TlBiSe2 (R-3m), -1% biaxial strain in the (0001) plane
functional: SevenNet-l3i5 (machine-learned potential)
remark: without LO-TO splitting
ω_max(Γ): 141 cm-1

GeSi₃ (C2/m, No. 12)
functional: PET-OMat-S (machine-learned potential)
remark: without LO-TO splitting
ω_max(Γ): 493 cm-1
expt.: Si0.75Ge0.25 (diamond-type random alloy, Fd-3m): highest zone-centre phonon 502 cm⁻¹ (film, 300 K, Raman scattering)